Sc5AsSe4 [Immm, orthorhombic] | r2SCAN+rVV10 | magnetic moment 0.00 μB per atom
Ag2CrO4 [Pnma] | DFT-r2SCAN | magnetic moment 0.00 μB per atom
ScIr7(111) surface [Fm-3m, cubic] | the study of adsorption in BEEF-vdW (on RPBE's structures) | Bayesian error estimate σ for the adsorption energy of hydrogen (BEEF-vdW) 0.10 eV | standard deviation σ_BEEF of the binding energy of adsorbed CH3 0.12 eV | Bayesian error estimate (BEEF-vdW) for the difference in hydrogen and CH3 adsorption energies 0.08 eV
La2ZnBi4(001) surface [P-4m2, tetragonal] | r2SCAN+rVV10 | specific surface energy 0.95 J m-2
In2GeS4 [C2/m, monoclinic] | DFT-r2SCAN | crystal density 4.57 g/cc | ΔE vs. competing phases 80 meV per atom | E_coh 3.48 eV atom⁻¹
VPd2 [Immm] | DFT-r2SCAN | maximum local magnetic moment 1.56 μ_B | volume magnetization μ0M 0.00 T | magnitude of the spin polarization at the Fermi level 0.00 % | energy change from FM to the most stable non-FM ordering -119 meV per magnetic atom
TiCrC2 [P63/mmc, hexagonal] | DFT-r2SCAN | mean atomic volume 9.1 A^3/atom
Ti3AsN(130) surface [Cmcm, orthorhombic] | RPBE | adsorption energy of atomic hydrogen at the GGA-RPBE level -1.072 eV
Bi3SbTe6 [P21/m, monoclinic] | G0W0@r2SCAN | calculated QP gap at the G0W0 level 1.00 eV
MnGaSn [P4/nmm, tetragonal] | DFT-r2SCAN | calculated bandgap energy 0.00 eV
Ca12Fe4Al4Zr7TiSi4O48 [P1, triclinic] | r2SCAN+U | mean atomic volume 12.2 A^3/atom
Ag2ZnGeSeS3 [Cm] | a search for surface states (r2SCAN+rVV10) (remark: may differ on a face or cut of like energy) | calculated in-gap extent of unoccupied surface states below the bulk CBM 0.00 eV | calculated extent of occupied surface states into the band gap 0.00 eV | calculated energy range of the band gap covered by surface states 0.00 eV
β-strontium orthosilicate [P21/c, monoclinic] | r2SCAN+rVV10 | interband spacing to the next-higher band at the electron band edge 0.95 eV | minimum VB1–VB2 splitting over states near the VBM 0.00 eV | mh* along the lightest direction 2.95 m0 | largest principal effective mass of holes 13.94 m0 | absolute VBM offset between spin channels 0.00 eV | vertical energy spacing from the valence band edge to the next band below 0.08 eV
W3MoS8 [P-6m2, hexagonal] | DFT-HSE06 | calculated bandgap energy 1.30 eV [measured: Mo0.25W0.75S2 (alloy, P63/mmc): band gap 2.27 eV (1 layer, 300 K, scanning tunnelling spectroscopy)]
Ra7Mn6O19 [C2/m, monoclinic] | DFT-HSE06 | calculated bandgap energy 3.43 eV
alpha-PbO2-type stannic oxide | DFT-r2SCAN | αV/3 at 300 K (r2SCAN, full QHA) 4.1 ppm/K | degree of cancellation of the positive thermal expansivity contribution by negative-γ phonon modes at T = 300 K (r2SCAN meta-GGA) 4 % [measured: SnO2 (P42/mnm): linear thermal expansion coefficient 4 10⁻⁶/K (298 to 623 K)]
Ca2Rh [Fm-3m, cubic] | r2SCAN, harmonic | lowest Γ-point optical phonon frequency (r2SCAN, negative if imaginary) 131 cm-1 | highest Γ-point phonon frequency without LO-TO splitting (r2SCAN) 199 cm-1 | lowest cell-doubling phonon frequency (r2SCAN, negative if imaginary) 6 cm-1 | most negative vibrational frequency with the r2SCAN meta-GGA (0 if all frequencies are real) 0 cm-1 | upper limit of the r2SCAN phonon spectrum 230 cm-1 | average phonon frequency (r2SCAN) 124 cm-1
MgZn3Te4 [I-42m, tetragonal] | r2SCAN+rVV10 | ΔEf -0.64 eV atom⁻¹
Y3VCo8(0001) surface [R3m, rhombohedral] | DFT-r2SCAN | specific surface energy 1.64 J m-2
MgTi4N5 [R-3m, rhombohedral] | DFT-r2SCAN | crystal density 4.95 g/cc | ΔE vs. competing phases 8 meV per atom | E_coh 6.24 eV atom⁻¹ | density of states at the Fermi energy 0.32 per eV per atom
B1 chromium mononitride | r2SCAN+U | modulus of rigidity (G) 198 GPa | tensile modulus 478 GPa [measured: Young's modulus 400 GPa (298 K)]
Mg5CdS6 [C2/m, monoclinic] | a fit to the RPA's screening (on r2SCAN's bands) | reciprocal screening length 1.29 Å⁻¹
CaZn2F6 [P-31m, trigonal] | r2SCAN+rVV10 | ΔEf -3.16 eV atom⁻¹
La12Bi3SbO28 [C2/m] | r2SCANh | calculated bandgap energy 2.89 eV